At the MACE-MPA-0 (machine-learned potential) level, Ni7Ga3 in C2/m shows a formation energy of -0.32 eV/atom.
According to HSE, Tl2MnSnTe4 in I-42m has a volume of 33.4 Å³/atom. As measured, Tl2MnSnTe4 (I-42m) has a volume of 31.72 Å³/atom (175 K, diffraction).
At the r2SCAN+SOC level, CaGeTe2 in P4/mmm (remark: doubtful: it includes the strain energy of another functional's geometry) shows a formation energy of -0.89 eV/atom.
According to r²SCAN, PbSb2O6 (lead metaantimonate) in Pmma has a volume of 13.6 Å³/atom. Experimentally, PbSb2O6 (P-31m) has a volume of 14.54 Å³/atom (diffraction).
According to r²SCAN, VTaFe4 in F-43m (remark: doubtful: the cells may be in different spin or electronic states, so their differences needn't come from the stated change) has a density of states within about 0.2 eV of the Fermi level of 0.737 states/eV per atom, a spin polarisation near the Fermi level of 40.81 %, a shear modulus (Hill average) of 107.5 GPa, a Young's modulus (Hill average) of 268.2 GPa, an elastic constant C11 of 299.9 GPa and an elastic constant C12 of 115.3 GPa.
At the r²SCAN level, KMgSbBr2Cl4 in C2 (remark: doubtful) shows a mean electron effective mass of 1.31 m_e.
According to HSE, Cd5HgS3TeSe2 in Cm has a lattice constant a of 15.92 Å, a lattice constant b of 4.316 Å, a lattice constant c of 10.26 Å, a density of 5.596 g/cm³, a mean distance to the nearest neighbour of 2.599 Å and a β of the conventional cell of 105.5 °.
According to GGA-PBEsol, Sc2HfZr3Zn6 in I4mm (+2% biaxial strain in the (001) plane) has a volume of 17.9 Å³/atom.
At the HSE level, HfZr2SiC4 in P3m1 (at 2.5 GPa) shows a calculated band gap of 1.38 eV.
According to r²SCAN, SrPdAs2O6 in R3m has a bulk modulus of 68 GPa.
According to GGA-PBEsol, Fe2CoPt in P-6m2 has a density of 12.30 g/cm³, a mean distance to the nearest neighbour of 2.496 Å, a lattice constant a of 2.637 Å, a lattice constant c of 8.195 Å and a mean distance from the Pt site to its 12 nearest neighbours of 2.648 Å.
At the TASK level, In3Te2 in R-3m (at 2 GPa) shows a density of states within about 0.2 eV of the Fermi level of 0.271 states/eV per atom.
At the MACE-MPA-0 (machine-learned potential) level, In3Te2S2 in C2/m shows a lowest optical phonon at the zone centre (negative if imaginary) of 36.30 cm⁻¹.
At the PBEsol+DMFT level, MnTe2 (manganese ditelluride) in Cmce ((001) biaxial strain, ε = +0.8%) shows a largest lasting moment of a d shell in the paramagnet of 3.081 μB and a largest instantaneous moment of a d shell of 3.317 μB.
At the r2SCAN+D3(BJ) level, As2SO2 in C2 (+4.5% biaxial (001) strain at constant perpendicular cell length) shows a mean electron effective mass of 0.91 m_e.
At the OFR2 level, Ni3Sn in Fm-3m shows a density of states within about 0.2 eV of the Fermi level of 0.696 states/eV per atom and a mean Fermi velocity of 4.680 10⁵ m/s.
According to PET-OMat-S (machine-learned potential), Ti4AuC2As in P-6m2 (remark: without LO-TO splitting) has a highest zone-center phonon frequency of 599 cm-1.
At the r²SCAN level, Zr4NiGa in P4/mcc (at 6 GPa) shows a reflectance at 589 nm of 60.08 %, a refractive index at 589 nm of 2.750, an extinction coefficient at 589 nm of 3.674, a refractive index at 193 nm of 1.655 and an extinction coefficient at 193 nm of 2.191.
According to r²SCAN, CrB-type vanadium monoboride has a longest distance from V to its first shell of neighbours of 2.320 Å.
At the SevenNet-0 (machine-learned potential) level, LiCoN in Pmn2_1 shows a volume of 9.6 Å³/atom.
At the PET-OMat-S (machine-learned potential) level, Pd2Co3Pt2Ni in I-4m2 (+1.5% biaxial (100) strain at constant perpendicular cell length) shows an energy relative to the unstrained cell of 6.829 meV/atom and a mean in-plane stress, positive in tension of 5.346 GPa.
According to r²SCAN, AuSn2Te3 in Immm has a volume of 28.6 Å³/atom.
At the SevenNet-l3i5 (machine-learned potential) level, Yb3Ag2HgGe3 in Cm shows a transverse speed of sound in a polycrystal of 1.596 km/s and an elastic Debye temperature of 189.7 K.
At the r2SCAN+rVV10 level, Pb4MnSe2Te3 in I4mm ((001) biaxial strain, ε = -1.2%) (remark: not the ground state) shows a net magnetic moment of 0.50 μB/atom.
According to MACE-MPA-0 (machine-learned potential), Hf2TiRu in P4/mmm has a volume of 18.4 Å³/atom.
At the MS1 level, In2Al2NAs3 in Pmm2 shows a volume of 21.8 Å³/atom.
At the HSE level, CuFeBr2I2 in P1 (remark: doubtful) shows a mean electron effective mass of 7.08 m_e.
According to PET-OMAD-S (machine-learned potential), monoclinic HfO2 in P21/c (-1.5% biaxial strain in the (001) plane) has a volume of 11.2 Å³/atom. Experimentally, unstrained HfO2 (P21/c) has a volume of 11.53 Å³/atom (diffraction).
At the PET-OMAD-S (machine-learned potential) level, Mo3GaC2 in P6_3/mmc shows an elastic constant C44 of 131.3 GPa, a Poisson's ratio (Hill average) of 0.315, a longitudinal speed of sound in a polycrystal of 6.154 km/s, a transverse speed of sound in a polycrystal of 3.196 km/s and an elastic Debye temperature of 464.5 K.
At the G0W0+BSE level, GeSe2 (germanium diselenide) in I-42d (+2.4% biaxial (001) strain at constant perpendicular cell length) shows a binding energy of the lowest direct exciton of 0.268 eV, an energy of the lowest bright exciton of 3.249 eV and a refractive index at 589 nm with excitons of 2.637. Experiment gives unstrained GeSe2 (phase not stated) a refractive index of 2.65 (at 589 nm, least principal value).
At the PBE0-1/3 level, BaLaNiSbO6 in Cm shows a net magnetic moment of 0.20 μB/atom.
According to GGA-PBEsol, Ba2PbTiO6 in Fm-3m (+3% biaxial (001) strain at constant perpendicular cell length) (remark: doubtful) has a mean electron effective mass of 0.35 m_e.